Simulation summary

Formula, Space group, Case, observed, Theory, Remark, Average volume per atom [Å3/atom]
NbGe, Immm, -, -, GGA-PBEsol, -, 17.2
tetragonal CaReSb2, "P4/nmm, tetragonal", -, -, r²SCAN, -, 24.3
Sc4HfTaCo6, I4/mmm, -, -, HSE12s, -, 16.7
rhombohedral Ga5Al3As8, "R3m, rhombohedral", R3m order with 25% unlike pairs, -, HSE, -, 22.8
tetragonal carbon ditelluride, "P42/mnm, tetragonal", -, -, rev-vdW-DF2, -, 35.0
tetragonal Mo2RhAl, "P4/mmm, tetragonal", -, -, r²SCAN+rVV10, -, 14.7
trigonal Ba3CaPb2O8, "P-3m1, trigonal", -, -, MACE-MPA-0 (machine-learned potential), -, 19.3
trigonal Hf3SnS7Se, "P3m1, trigonal", -, -, rev-vdW-DF2, -, 22.6
rhombohedral zinc tin nitride, "R3m, rhombohedral", -, -, PBEsol+D3(BJ), -, 13.2
rhombohedral Zr2InB, "R-3m, rhombohedral", -, -, PBEsol+SOC, -, 19.0
orthorhombic Co4Ni, "Immm, orthorhombic", -1.6% biaxial strain in the (100) plane, -, PET-OMat-S (machine-learned potential), -, 10.6
tetragonal VAl2, "I4/mmm, tetragonal", -, -, HSE, not the ground state, 14.8
Sr3Ga, P4/mmm, -, -, GGA-PBEsol, -, 39.4
trigonal Ba3As2S8, "P-3m1, trigonal", -0.75% biaxial strain in the (0001) plane, -, r²SCAN, -, 26.7
cubic Rb2LiNF6, "Fm-3m, cubic", -, -, r²SCAN, -, 12.9
SrNiPdSn2, P4/nmm, -, -, GGA-PBEsol, -, 21.6
orthorhombic mercuric bromide, "Cmc21, orthorhombic", at 4.5 GPa, HgBr2 (Cmc21) at ambient pressure: volume = 32.73 Å³/atom (diffraction), r²SCAN+D3(BJ), -, 26.0
monoclinic Sc2As2Se3Te3, "Pm, monoclinic", at 4 GPa, -, SevenNet-l3i5 (machine-learned potential), -, 24.7
melilite-type Ba2CdGe2O7, -, -, -, PET-OMat-S (machine-learned potential), -, 18.0
B2 PdAl, -, -1% uniaxial strain along [111], -, HSE, -, 14.2
hexagonal Mn5Pd, "P-62m, hexagonal", -, -, OFR2, -, 11.0
HgMgSe2, R3m, -, -, vdW-DF, -, 30.2
orthorhombic TaW3Cu2, "Cmmm, orthorhombic", +3% uniaxial strain along [010], -, EAM (force field), doubtful: it relaxed to a cell whose proportions differ from the given one's by over 8%, 15.6
orthorhombic Pd5AuBi4, "Immm, orthorhombic", -, -, PET-OMat-S (machine-learned potential), -, 21.9
CdPb4Se5, I4/mmm, -, -, LDA, -, 26.5
orthorhombic Sc2IrCoGa4, "Amm2, orthorhombic", +1% biaxial strain in the (001) plane, -, SevenNet-0 (machine-learned potential), -, 16.5
tetragonal Zn3Se2Te, "I-4m2, tetragonal", +2% uniaxial strain along [100], -, Stillinger-Weber (force field), -, 24.9
trigonal MgCd3SSe3, "P3m1, trigonal", -, -, r²SCAN+rVV10, -, 27.0
Ga4Al3P3Sb4, R3m, -, -, r²SCAN, -, 25.3
MgTi2C, R3m, -, -, HISS, -, 15.1
cubic HfFe4Al, "F-43m, cubic", spins parallel, -, r²SCAN, doubtful, 13.5
HfTiAsSb, P3m1, P3m1 order with 38% unlike pairs, -, GGA-PBEsol, -, 20.0